How well do first-principles methods describe Tl2HgSiSe4 (I-42m)?

Lattice constant c. Calculations give 6.791 Å with r2SCAN and 6.786 Å with HSE06. In the lab it is 6.688 Å.

Density. Calculations give 7.39 g/cm³ with r²SCAN+rVV10, 7.51 g/cm³ with HSEsol, 7.14 g/cm³ with r2SCAN, 7.051 g/cm³ with HSE06 and 7.17 g/cm³ with r²SCANh. In the lab it is 7.39 g/cm³ (tetragonal, X-ray density).

Lattice constant a. Calculations give 8.08 Å with r2SCAN and 8.134 Å with HSE06. Experiment gives 8.003 Å.